Computed values

DFT-PBE predicts that TlScTe$_{2}$ (space group No. 166) has a bulk elastic modulus of 33 GPa.
When Ni (Fm-3m) is measured, the bulk modulus is 177 GPa (polycrystal, 293 K, soft). DFT-PBEsol predicts that hcp Ni (space group P63/mmc) (remark: doubtful) has a bulk elastic modulus of 230 GPa.
DFT-PBEsol gives In$_{3}$NP$_{2}$ (space group No. 156) a bulk elastic modulus of 77 GPa.
As measured, Hf (hcp (alpha), P63/mmc) has a bulk modulus of 112.9 GPa (high-pressure XRD). LAK gives face-centered cubic Hf a bulk elastic modulus of 108 GPa.